DFT results

trigonal MoZrCrN3 (P3m1, no. 156), same cell size and shape as HfZrCrN3 / PBE / calculated VBM–CBM gap 0.00 eV
In3GaSe2S2 (R3m), +2.4% biaxial strain in the (0001) plane, other dimensions held / r2SCAN+D3(BJ) / average nearest-neighbor distance 2.566 Å / shortest bond length from Ga to its first coordination sphere 2.458 Å / d_max from Ga to its first coordination shell 2.631 Å
2H-aluminum nitride / r2SCAN / average volume per atom 10.5 A^3/atom [experimental value: volume 10.43 Å³/atom (diffraction)]
trigonal ordered PtS0.75Se1.25 (P3m1, no. 156), P3m1 chemical order, 38% hetero-pairs / r2SCAN+D3(BJ) / crystallographic density Dx 8.782 g/cm^3 / average nearest-neighbor distance 2.459 Å / unit-cell parameter a 3.662 Å / c 20.70 Å
ScInGa2O6 (P-3m1), +4.5% shear strain between [0001] and [1-100] / PBE / average electron effective mass 0.28 m_e
hexagonal antiperovskite SbBa3N (P63/mmc, no. 194) / r2SCAN / formation energy per atom -1.11 eV atom⁻¹
chalcopyrite AgGaSe2 (I-42d) / PET-OMAD-S (machine-learned potential) (remark: without LO-TO splitting) / highest phonon wavenumber at q = 0 (without LO–TO splitting) 234 cm⁻¹ [experimental value: highest zone-centre phonon 254.8 cm⁻¹ (Raman scattering)]
trigonal ordered GaSe0.25S0.75 (P3m1, no. 156), biaxial ε∥ = +0.5%, (0001) plane / PBE+D3(BJ) / average electron effective mass 0.18 m_e
TaTiO4 (Cmmm) / PBE / crystallographic density Dx 7.071 g/cm^3 / average nearest-neighbor distance 2.018 Å / unit-cell parameter a 6.678 Å / lattice constant b 6.815 Å / c 3.022 Å / mean distance d_avg of the 6 nearest atoms from the Ti site 2.024 Å
rhombohedral ordered Si0.75Ge0.25O2 (R-3, no. 148), biaxial ε∥ = -1.5%, (0001) plane / PBEsol / unit-cell parameter a 6.370 Å / c 7.727 Å / crystallographic density Dx 5.226 g/cm^3 / average nearest-neighbor distance 1.799 Å / shortest bond length from Si to its first coordination sphere 1.777 Å / d_max from Si to its first coordination shell 1.839 Å
rhombohedral YSc5In2N8 (R3m, no. 160) / PBE / formation energy per atom -1.28 eV atom⁻¹
tetragonal Sr2BiNbO6 (P4/mmm, no. 123) / MACE-MPA-0 (machine-learned potential) / softest optical mode frequency at q = 0 (negative if unstable) -174.8 cm⁻¹
tetragonal trinickel aluminide (Ni3Al) (P4/mmm, no. 123), same cell size and shape as Cu3Al / LDA / calculated VBM–CBM gap 0.00 eV [experimental value: unstrained Ni3Al (phase not stated): band gap 0 eV (metallic, no gap)]
Y3AlO6 (Cm) / PBEsol / harmonic average of the effective mass of holes over crystal directions 2.683 m_e
orthorhombic KFe6Au4 (Fddd, no. 70) / PBE / unit-cell parameter a 7.628 Å / lattice constant b 9.769 Å / c 21.10 Å
Ru2GaP (P21) / PBE / average volume per atom 14.0 A^3/atom